Calculated properties

Crystal & Symmetry & Functional & Average volume per atom [Å^3/atom] & measured \\
\hline
TlNiO3 & R3 & r2SCAN+U+rVV10 & 11 & TlNiO3 (P21/c): volume 10.66 Å³/atom (diffraction) \\